Calculated properties

| formula | symmetry | case | observed | theory | remark | static relative permittivity |
|---|---|---|---|---|---|---|
| PbGeTeO6 | P312 | - | static permittivity 21 (trigonal layered, ordered Ge/Te octahedra, ceramic, along c, 300 K, dielectric measurement) | r²SCAN | - | 16.9 |
| BeTlAlSe$_4$ | I$\bar{4}$ | - | - | r²SCAN | doubtful | 11.9 |
| Al3GaTe6 | P1 | - | - | GGA-PBEsol | doubtful | 12.0 |
| RbAgSc$_2$S$_4$ | P$\bar{6}$m2 | - | - | r²SCAN | - | 20.2 |
| Rb$_2$PbZnF$_6$ | Fm$\bar{3}$m | at 5 GPa | - | r²SCAN | - | 11.4 |
| BaCu$_2$SiS$_3$Se | P1 | - | - | GGA-PBEsol | - | 11.0 |
| Ga$_4$AlAs$_2$N$_3$ | P1 | - | - | r²SCAN | doubtful | 13.1 |
| SrBeSbH | P3m1 | - | - | GGA-PBEsol | - | 14.0 |
| Cd$_2$MgZn$_3$S$_6$ | P1 | - | - | r²SCAN | - | 8.4 |
| Cs$_4$SeTe | R$\bar{3}$m | - | - | GGA-PBEsol | - | 6.6 |
| HgPbS2 | P-4m2 | - | - | N12 | doubtful | 17.5 |
| Al$_2$PSb | Pmc2$_1$ | - | - | GGA-PBEsol | doubtful | 12.4 |
| Cd$_2$Zn$_2$SSe$_3$ | Amm2 | - | - | GGA-PBEsol | doubtful | 10.7 |
| NaLiSrSiO4 | I-4 | -2% biaxial strain in the (001) plane | - | r2SCAN+D4 | - | 8.6 |
| Rb$_2$KTcO$_4$ | I$\bar{4}$ | - | - | r²SCAN | - | 8.3 |
| MgZn$_3$Si$_4$As$_8$ | P1 | - | - | GGA-PBEsol | doubtful | 13.7 |
| Ba$_2$CuO$_2$F | R$\bar{3}$m | biaxial ε$_∥$ = +2%, (0001) plane | - | r²SCAN | - | 12.1 |
| CsRbLi$_4$F$_6$ | Cmmm | - | - | GGA-PBEsol | - | 10.1 |
| YCuSnSe$_2$S | Cc | biaxial ε$_∥$ = +2.4%, (100) plane | - | r²SCAN | - | 21.7 |
| SrCaAuP | F$\bar{4}$3m | - | - | GGA-PBEsol | doubtful | 52.8 |
| MgB2GeN4 | I-42m | -1.2% uniaxial strain along [100] | - | r²SCAN | - | 11.2 |
| MgZn5GeO8 | Immm | - | - | GGA-PBEsol | - | 16.5 |
| BaSrTi$_2$N$_4$ | I$\bar{4}$ | - | - | r²SCAN | - | 18.9 |
| AgTlGeSe$_4$ | I$\bar{4}$ | at the lattice parameters of AgInGeSe$_4$ | - | r²SCAN | doubtful | 14.2 |